DFT results

hexagonal AlN (aluminium nitride) (space group #187) by GW (G0W0@PBE) -> calculated band-gap energy 1.10 eV [lab value: AlN (phase not stated): band gap = 6.2 eV (298 K, second group's measurement, ±0.1 eV, optical absorption)]
ScInSi2O7 (space group C2), +1% biaxial strain in the (010) plane by r2SCAN+rVV10 -> calculated band-gap energy 4.21 eV
orthorhombic Mo3SnS8 (molybdenum tin sulfide) (space group #44), +2.25% biaxial strain in the (010) plane, other dimensions held by LDA -> calculated band-gap energy 0.00 eV
tetragonal SnGe2Se3 (space group #123) by HSE06 (remark: doubtful: the step to a band edge, which was taken from another method's bands, may not hold here) -> calculated band-gap energy 0.00 eV
cubic SnTe (stannous telluride) (space group #225), on the lattice of GeTe by GGA-PBE -> calculated band-gap energy 0.00 eV [lab value: unstrained SnTe (NaCl type, Fm-3m): band gap = 0.3 eV]
monoclinic CaCd2ZnO4 (calcium cadmium zinc oxide) (space group #6), Pm order with 46% unlike pairs by LDA+U -> calculated band-gap energy 0.63 eV
hexagonal Ti3Pb intermetallic (space group #194), +2.4% biaxial strain in the (0001) plane by r²SCAN -> calculated band-gap energy 0.00 eV
cubic AgBr (silver monobromide) (space group #225) by r2SCAN+D4 -> calculated band-gap energy 1.25 eV [lab value: band gap = 2.5 eV (powder, UV-vis diffuse reflectance)]
tetragonal KAlHf2O6 (potassium aluminum hafnium oxide) (space group #123) by GGA-PBEsol (remark: doubtful: the gap is so narrow that the bands may be crossed or inverted) -> calculated band-gap energy 0.09 eV
orthorhombic HfTi3CN3 (space group #38) by LDA -> calculated band-gap energy 0.00 eV
monoclinic Ge5Si11 (space group #6), -0.5% biaxial strain in the (001) plane by GGA-PBEsol -> calculated band-gap energy 0.30 eV
WMoS2Se2 (space group P-6m2), +2% uniaxial strain along [1-100] by optB88-vdW -> calculated band-gap energy 0.73 eV [lab value: WMoS2Se2 (alloy, P63/mmc): optical gap = 1.74 eV (nanostructure, UV-Vis absorbance)]
tetragonal Au2GaAlS4 (gold gallium aluminum sulfide) (space group #82), at 6 GPa by HSE06@PBE -> calculated band-gap energy 1.47 eV
monoclinic HfMoO5 (hafnium molybdenum oxide) (space group #12), Cm order with 86% unlike pairs by HSE06 -> calculated band-gap energy 3.27 eV
cubic perovskite lead metastannate (space group #221), at 4 GPa by GW (G0W0@PBE) -> calculated band-gap energy 3.10 eV [lab value: PbSnO3 (Fd-3m) at ambient pressure: band gap = 2.8 eV (powder, UV-vis diffuse reflectance)]
YGe2SbTe5 (space group P3m1), +1.5% biaxial strain in the (0001) plane by LDA -> calculated band-gap energy 0.44 eV